{"formula": "ZnCa4O5", "sg": "I4, no. 79", "case": "(001) in-plane biaxial strain of +1%", "xc": "DFT-LDA", "computed minimum vertical band gap [eV]": 3.085}
{"formula": "As2S3", "sg": "P21/m, no. 11", "xc": "DFT (PBEsol)", "Hill shear modulus [GPa]": 19.04, "Young's modulus (Voigt–Reuss–Hill average) [GPa]": 45.54, "ν_VRH": 0.196, "polycrystalline longitudinal elastic wave velocity v_l [km/s]": 3.627, "S-wave velocity of the polycrystalline material [km/s]": 2.230, "lab value": "As2S3 (amorphous): shear modulus = 6 GPa, Poisson's ratio = 0.3, longitudinal speed of sound = 2.6 km/s (298 K), transverse speed of sound = 1.49 km/s (290 K); As2S3 (amorphous, glass): Young's modulus = 16 GPa"}
{"formula": "HfAg3F7", "sg": "Cm, no. 8", "xc": "DFT (PBEsol)", "volume per atom [Å^3/atom]": 14.5}
{"formula": "Ni5PdFe2", "sg": "Pbam, no. 55", "xc": "r2SCAN meta-GGA", "magnetic moment per atom [μB/atom]": 1.26}
{"formula": "ordered Hf0.25Zr0.25Ti0.5Ge2", "sg": "Pmm2, no. 25", "xc": "DFT (PBEsol)", "DOS within ~0.4 eV of E_F [states/eV per atom]": 0.347}
{"formula": "K4WO5", "sg": "I4", "xc": "HSE06 hybrid DFT", "average electron effective mass [m_0]": 0.71}
{"formula": "antifluorite K2ReCl6", "sg": "Fm-3m", "xc": "HSE06 hybrid DFT", "remark": "not the ground state", "unit-cell parameter a [Å]": 9.990, "crystallographic density D_x [g/cm^3]": 3.179, "mean nearest-neighbor separation [Å]": 2.617, "shortest K–X distance (X in the first shell) [Å]": 3.535, "longest center-to-vertex distance in the K coordination polyhedron [Å]": 3.535, "lab value": "a = 9.88 Å (K2PtCl6 type (J1_1)), density = 3.34 g/cm³"}
{"formula": "Pd6FeMg", "sg": "P4/mmm, no. 123", "case": "(001) in-plane biaxial strain of +2%", "xc": "PET-OMat-S (machine-learned potential)", "volume per atom [Å^3/atom]": 15.3}
{"formula": "Ta3B4", "sg": "Immm, no. 71", "xc": "BEEF-vdW", "volume per atom [Å^3/atom]": 10.4, "lab value": "volume = 10.30 Å³/atom (diffraction)"}
{"formula": "Sc2TlInSe4", "sg": "P2/m", "xc": "revTPSS", "computed E_gap [eV]": 0.31}
{"formula": "ZnRh2Np2", "sg": "P4/mbm, no. 127", "xc": "DFT (PBEsol)", "crystallographic density D_x [g/cm^3]": 13.25, "mean nearest-neighbor separation [Å]": 2.680, "unit-cell parameter a [Å]": 7.058, "unit-cell parameter c [Å]": 3.751, "average nearest-neighbor distance at the 4-coordinate Zn site [Å]": 2.676}
{"formula": "MgHF", "sg": "Pmn21, no. 31", "xc": "WC", "orientationally averaged effective hole mass (harmonic average) [m_0]": 1.260, "50th-percentile optical transition energy [eV]": 8.502}